Calculated properties

cubic aluminum antimonide (AlSb) (space group #205) / MACE-MPA-0 (machine-learned potential) / estimated Vickers hardness (empirical correlation) 3.435 GPa / aggregate compressional wave velocity V$_P$ 4.234 km/s / shear sound speed (polycrystalline) 2.262 km/s / θ$_D$ from the mean sound velocity 248.4 K [experimental value: AlSb (F-43m): Knoop hardness 4 GPa, longitudinal speed of sound 4.85 km/s (298 K), transverse speed of sound 2.84 km/s; AlSb (zincblende, F-43m): Debye temperature 292 K (300 K)]
MnFeNi (space group P3m1), -0.75% uniaxial strain along [0001] / r²SCAN / DOS within ~0.2 eV of E$_F$ 1.186 states/eV per atom / avg. Fermi velocity v$_F$ 2.932 10⁵ m/s
In4P2AsSb (space group P-4m2) / PBE / mean atomic volume 30 Å3/atom
tetragonal Ba1 Ca1 Cl2 F2 (space group #99) / PBE+D3 / electron effective mass 0.61 m0
orthorhombic Au1 Bi2 Sn2 (space group #21) / SevenNet-l3i5 (machine-learned potential) / formation energy 0.0 eV atom⁻¹
monoclinic Co1 Ni1 O4 Si1 (space group #14) / PBE+U / mean atomic volume 11 Å3/atom
BiSb3SeTe5 (space group R3m) / PBE+D3(BJ) / formation energy -0.2 eV atom⁻¹
cubic ordered AlSb$_{0.75}$P$_{0.25}$ (space group #215), -1% biaxial strain in the (001) plane / PET-OMat-S+D3(BJ) (machine-learned potential) / mean atomic volume 26 Å3/atom
ZrNb3O8 (space group C222) / MACE-MPA-0 (machine-learned potential) / min. optical phonon freq. at Γ (imag. as negative) -73.76 cm-1
Sb6S2Se3Te4 (space group Cm) / PET-OMat-S+D3(BJ) (machine-learned potential) / formation energy -0.2 eV atom⁻¹
monoclinic As2 Ga4 P1 Sb1 (space group #6), -0.5% biaxial strain in the (100) plane / PBEsol / mean atomic volume 23 Å3/atom
tetragonal Nb1 O4 W1 (space group #119) / PBEsol / DOS within ~0.2 eV of E$_F$ 0.234 states/eV per atom / VRH shear modulus G 111.8 GPa / Young's modulus (Voigt–Reuss–Hill average) 286.8 GPa / C$_{11}$ 751.8 GPa / C$_{12}$ 97.96 GPa / C$_{13}$ 35.67 GPa
monoclinic Cd1 Hg1 Te3 Zn1 (space group #8) / r²SCAN / mean atomic volume 33 Å3/atom
orthorhombic ordered WS$_{1.5}$Te$_{0.5}$ (space group #44) / PBE+D3(BJ) / a-axis length 3.234 Å / b 25.82 Å / unit-cell edge length c 5.559 Å / crystallographic density D$_x$ 8.460 g/cc / nearest-neighbor distance averaged over all atoms 2.458 Å
rock-salt AgCl (space group Fm-3m), +3% biaxial strain in the (110) plane, other dimensions held / PBEsol (remark: without LO-TO splitting) / top zone-centre optical mode 98 cm-1 [experimental value: unstrained AgCl (Fm-3m): highest zone-centre phonon 105 cm⁻¹ (290 K, far-infrared reflection)]
hexagonal As1 Fe1 Re1 (space group #189) / AM05 (remark: doubtful: it includes the strain energy of another functional's geometry) / formation energy 0.1 eV atom⁻¹
tetragonal Cd1 Mg1 O4 Pb2 (space group #99), at 4 GPa / rev-vdW-DF2 / a-axis length 4.089 Å / unit-cell edge length c 7.501 Å / crystallographic density D$_x$ 8.142 g/cc / nearest-neighbor distance averaged over all atoms 2.183 Å / shortest Cd–neighbor distance in the first coordination shell 2.172 Å / longest Cd–neighbour distance in the first coordination sphere 2.172 Å
Mg3S2Se (space group P3m1), at 4 GPa / TASK / theoretical E$_{gap}$ 4.8 eV
phenacite-type germanium nitride, started as P63/m / PBE (remark: doubtful: it includes the strain energy of another functional's geometry) / formation energy 0.0 eV atom⁻¹ [experimental value: Ge3N4 (phase not stated): formation enthalpy -15.7 kcal/mol, or -0.0973 eV/atom (298 K)]
InP (space group P-6m2) / PBE / crystallographic density D$_x$ 5.478 g/cc / nearest-neighbor distance averaged over all atoms 2.811 Å / a-axis length 3.856 Å / unit-cell edge length c 3.432 Å / smallest separation between any indium atom and another atom 2.811 Å [experimental value: InP (F-43m): density 4.787 g/cm³ (300 K)]
cubic Bi1 Hg2 (space group #227) / PBE+D3(BJ) / DOS within ~0.2 eV of E$_F$ 0.515 states/eV per atom
hexagonal ordered Mg$_{0.5}$Zn$_{0.5}$Se (space group #186) / LDA / mean atomic volume 24 Å3/atom
rhombohedral Ga1 In2 O6 Sc1 (space group #146), +3% biaxial strain in the (0001) plane, other dimensions held / PBE / nearest-neighbor distance averaged over all atoms 2.092 Å / shortest O–neighbor distance in the first coordination shell 2.029 Å / longest O–neighbour distance in the first coordination sphere 2.321 Å
trigonal ordered Sn$_{0.125}$Ge$_{0.75}$Si$_{0.125}$ (space group #156), +3% uniaxial strain along [0001] / PBEsol / energy difference ΔE with respect to the unstrained lattice 8.543 meV/atom / stress along the uniaxial loading direction (positive for tension) 3.849 GPa
GdOF (space group R-3m) / r²SCAN / maximum site-projected spin moment 6.751 Bohr magnetons
Mg3Zn5O8 (space group Amm2) / rigid-ion Morse (force field) / energy relative to the C2 ordering 0.254 meV/atom
Ge1 S1 Se1, 2D form, +2.4% uniaxial strain in its plane, at right angles to a shortest lattice vector, other dimensions held / CHGNet 0.3.0 (machine-learned potential) / energy difference ΔE with respect to the unstrained lattice -31.31 meV/atom / 2D uniaxial stress σ (positive in tension) -1.582 N/m
orthorhombic tridymite (SiO2) (space group C2221), -0.75% uniaxial strain along [100] / PBE+D3(BJ) / mean atomic volume 14 Å3/atom [experimental value: unstrained SiO2 (C2221): volume 15.08 Å³/atom (diffraction)]
orthorhombic Nb1 Re1 S2 Te2 (space group #31), -1.2% biaxial strain in the (001) plane / r2SCAN+rVV10 / DOS within ~0.4 eV of E$_F$ 0.301 states/eV per atom
monoclinic Al3 As5 Ga3 Sb1 (space group #8) / MACE-MPA-0+D3(BJ) (machine-learned potential) / mean atomic volume 24 Å3/atom
cubic titanium (Ti) (space group #225) / TPSS / C$_{44}$ 63.46 GPa
orthorhombic Bi4 Ca1 Mg1 Mn2 (space group #25) / LDA / magnetic moment 0.0 μB per atom